According to DFT-r2SCAN, Ca₃Al₂P₄ (calcium aluminum phosphide) [C2/c] has a theoretical density of 2.47 g/cc, a decomposition energy ΔEd (compound minus competing phases) of -35 meV atom⁻¹ and a cohesive energy of the solid of 4.19 eV per atom. In experiments on Ca3Al2P4 (C2/c), the density is 2.474 g/cm³ (monoclinic, 200 K, calculated from X-ray cell).
According to r2SCAN+rVV10, intermetallic Cs₂Pb₃ [R3̄] has a volume of 48.4 Å3/atom.
At the DFT-r2SCAN level, ThBe₂Ge₂ (thorium beryllium germanide) [P3̄m1] shows a calculated E_gap of 0.00 eV.
At the DFT-HSE06 level, inverse spinel MgIn₂O₄ [Imma] shows a formation enthalpy of -1.94 eV per atom.
At the DFT-PBEsol level, Ba₃CdN (barium cadmium nitride) [P6₃/mmc] shows a magnetization M of 0.11 μ_B/atom.
According to r2SCAN+rVV10, CsLiZnS₂ (cesium lithium zinc sulfide) [I4̄m2] has a volume of 22.6 Å3/atom.
According to r2SCAN+rVV10, ordered GeTe₀.₅Se₀.₅ [R3m] has a magnetization M of 0.00 μ_B/atom.
At the DFT-r2SCAN level, RbTaMoO₆ (rubidium tantalum molybdenum oxide) [P1] (remark: without LO-TO splitting) shows a highest Γ-point phonon frequency of 961 cm-1.
According to DFT-PBE, intermetallic CaCu₄Ga [P6̄m2] has a volume of 15.9 Å3/atom.
At the r2SCAN+rVV10 level, ThIr3 [R-3m] shows a theoretical density of 18.55 g/cc, a decomposition energy ΔEd (compound minus competing phases) of -16 meV atom⁻¹, a cohesive energy of the solid of 7.99 eV per atom and a D(EF) of 0.59 per eV per atom.
According to r2SCAN+rVV10, Ag₃IBr₃Cl [Aem2] has a volume of 26.5 Å3/atom.
At the r2SCAN+rVV10 level, CdSO4·H2O [P21/c] shows a theoretical density of 3.97 g/cc, a decomposition energy ΔEd (compound minus competing phases) of -16 meV atom⁻¹ and a cohesive energy of the solid of 4.02 eV per atom. As measured, it has a density of 3.79 g/cm³ (monoclinic).
At the DFT-r2SCAN level, intermetallic Na₂SrPb [P6₃/mmc] shows a formation enthalpy of -0.35 eV per atom.
According to DFT-r2SCAN, Ca₂ScAsS₂ [I4/mmm] has a formation enthalpy of -2.11 eV per atom.
At the r2SCAN+D3 level, Hg(NH₂)Cl [Pmma] shows a volume of 15.0 Å3/atom.
At the DFT-HSE06 level, Mg₇H₁₂F₂ [C2/m] (remark: without LO-TO splitting) shows a highest Γ-point phonon frequency of 1502 cm-1.
According to DFT-r2SCAN, Bi₂Hg₃Se₂Cl₈ [C2/m] (remark: without LO-TO splitting) has a highest Γ-point phonon frequency of 259 cm-1.
According to DFT-PBEsol, Na2TiNiH6 [P4/mmm] (wavelength: 1064, thickness: 10) has a lowest plasma energy ħω_p over all polarisations of 2.54 eV, a reflectivity at 1064 nm of 66 %, a localised surface plasmon Q factor (−ε1/ε2) for 1064 nm light of 0.92, a CIE 1976 lightness (L*) of 70, a CIELAB red–green component of 1 and a color coordinate b* of 23.
At the r2SCAN+rVV10 level, KVO₃ (potassium vanadium oxide) [Pbcm] shows a theoretical density of 3.02 g/cc, a decomposition energy ΔEd (compound minus competing phases) of -21 meV atom⁻¹ and a cohesive energy of the solid of 5.45 eV per atom. When it is measured, the density is 2.848 g/cm³ (orthorhombic, calculated from measured cell, X-ray density).
According to r2SCAN+rVV10, monoclinic Cu2GeS3 [Cc] has a m*_DOS,e of 0.14 m_e, a minimum directional electron effective mass of 0.13 m_e, an electron effective mass in the heaviest direction of 0.19 m_e, a splitting between the lowest and next conduction bands at the conduction band minimum of 0.67 eV, a hole density-of-states effective mass of 1.47 m_e and a lowest hole effective mass in any crystal direction of 0.28 m_e.
At the HSE06+D3 level, KCdP [Pnma] shows a volume of 22.4 Å3/atom.
At the r2SCAN+rVV10 level, AcSbTe₃Se [P4/nmm] shows a total solar absorptance of a smooth, flat surface of 31 %, a localised surface plasmon Q factor (−ε1/ε2) for 633 nm light of 1.13 and a reflectivity at 633 nm of 72 %.
At the DFT-r2SCAN level, CsBH₄ [P4/nmm] shows a theoretical density of 2.81 g/cc, a decomposition energy ΔEd (compound minus competing phases) of -122 meV atom⁻¹ and a cohesive energy of the solid of 3.16 eV per atom. When CsBH4 (phase not stated) is measured, the density is 2.404 g/cm³ (cubic).
At the r2SCAN+rVV10 level, HfBeSi [P63/mmc] shows a formation enthalpy of -0.70 eV per atom.
According to DFT-r2SCAN, cubic Laves phase LuIr₂ has a volume of 17.3 Å3/atom. In experiments on it, the volume is 17.30 Å³/atom (diffraction).
At the a Pourbaix diagram (r2SCAN, with tabulated energies of ions and oxides) level, LiScF4 [I41/a] (pH: 7) shows an aqueous decomposition free energy ΔG_pbx at 1.23 V and pH 7 of 0.18 eV per atom, a dissolved plus gaseous atom fraction on an O- and H-free basis (pH = 7, E = 1.23 V) of 83 % and a volume ratio of oxygen-containing solid products to the parent phase at pH 7 and 1.23 V of 0.5.
At the DFT-r2SCAN level, intermetallic TiCuAuZn [F4̄3m] shows a magnetization M of 0.00 μ_B/atom.
According to r2SCAN+rVV10, Cs₂LiVO₄ (cesium lithium vanadium oxide) [Cmc2₁] has an orientation-averaged dn/dp of 15.73 10⁻³ per GPa, a maximum M2 (longitudinal acoustic mode) of 11.81 10⁻¹⁵ s³/kg and a Brillouin figure (n⁷p²/ρv)_max of 194 10⁻⁹ m² s/kg.
According to DFT-PBEsol, Ni₃HgInS₂ (nickel mercury indium sulfide) [R3̄m] has a 300 K nanowire resistivity for a square cross section 8 nm on a side of 36.8 uOhm cm.
According to r2SCAN+D4, HfI₃ (hafnium iodide) [P6₃/mcm] has a formation enthalpy of -1.01 eV per atom.
According to a learned potential, on a structure that the potential relaxed and DFT didn't, Tc4RuSi3 [I4/mcm] has a MLIP-relaxed volume (no DFT relaxation) of 13.19 Å3/atom, a ΔEf with both energy and relaxation from an ML potential instead of DFT of -0.365 eV per atom and a ΔE_MLIP vs. competing phases (MLIP-relaxed, not DFT-relaxed) of 109 meV atom⁻¹.
According to Boltzmann equation in PBEsol, BeZrO₃ (beryllium zirconium oxide) [R3̄c] (temperature: 300) has a mean κL at 300 K (BTE, PBEsol) of 11.64 W/(m K).